Within r2SCAN, NiCuRu (space group P3m1) is found to have a bulk modulus of 227 GPa.
tetragonal SiS2 (space group I-42d) (-4.5% biaxial strain in the (001) plane) was studied in PBEsol, where its bulk modulus equals 31 GPa.
VTaNbC3 (space group I4mm) was studied in PBEsol, where its bulk modulus equals 319 GPa.
MoRuNiAl (space group P4mm) was studied in MACE-MPA-0 (machine-learned potential), where its bulk modulus equals 194 GPa.
Within PBEsol, ordered Mg0.75Cd0.25Ag (space group Im-3m) is found to have a bulk modulus of 79 GPa.
SrCu2Si2 (space group I4/mmm) was studied in PBEsol, where its bulk modulus equals 95 GPa.
BaSrF4 (space group P4/mmm) was studied in PBEsol, where its bulk modulus equals 67 GPa.
Within PBEsol, ordered GaP0.25As0.25Sb0.5 (space group I-42m) is found to have a bulk modulus of 61 GPa.
LaAuGa (space group P63/mmc) was studied in r2SCAN+D3(BJ)-ATM, where its bulk modulus equals 82 GPa.
Within PBEsol, InGaN2 (space group R3m) (-0.5% uniaxial strain along [0001]) is found to have a bulk modulus of 157 GPa.
Within PBEsol, AlB2-type lutetium diboride (space group P6/mmm) is found to have a bulk modulus of 188 GPa.
ordered LiMg0.75Zn0.25As (space group P-43m) was studied in PBEsol, where its bulk modulus equals 51 GPa.
BaBi3 (space group Pm-3m) was studied in PET-OMAD-S (machine-learned potential), where its bulk modulus equals 45 GPa.
ZnTe (zinc telluride) (-1.5% biaxial strain in the (001) plane) was studied in PBEsol, where its bulk modulus equals 55 GPa. In experiments on unstrained ZnTe (cubic ZnS type, F-43m), the bulk modulus is 51 GPa (mean cation polyhedral modulus, equals crystal's by symmetry).
Within PBEsol, ZrSi2-type hafnium disilicide is found to have a bulk modulus of 142 GPa.
Within PET-OMat-S+D3(BJ) (machine-learned potential), GaAl2NP2 (space group P3m1) is found to have a bulk modulus of 101 GPa.
CsCl-type LaCd (space group Pm-3m) (at 2 GPa) was studied in LDA, where its bulk modulus equals 64 GPa.
Within PET-OMAD-S (machine-learned potential), rocksalt potassium bromide (space group Fm-3m) (at 1.5 GPa) is found to have a bulk modulus of 22 GPa. As measured, KBr (NaCl structure, Fm-3m) at ambient pressure has a bulk modulus of 14.8 GPa (298 K, adiabatic).
B1 magnesium monosulfide (at 5 GPa) was studied in PBEsol, where its bulk modulus equals 99 GPa. As measured, MgS (Fm-3m) has a bulk modulus of 78.9 GPa (powder, high-pressure equation of state).
Ti2WAl5 (space group P4/mmm) was studied in PBEsol, where its bulk modulus equals 131 GPa.
Zn3HgTe4 (space group P-43m) was studied in PET-OMAD-S (machine-learned potential), where its bulk modulus equals 48 GPa.
CaPd5 (space group P6/mmm) was studied in PET-OMAD-S (machine-learned potential), where its bulk modulus equals 135 GPa.
Within PBEsol, Heusler TiCu2In (space group Fm-3m) is found to have a bulk modulus of 135 GPa.
alpha-titanium was studied in PBEsol, where its bulk modulus equals 119 GPa. In experiments on it, the bulk modulus is 110 GPa (hcp).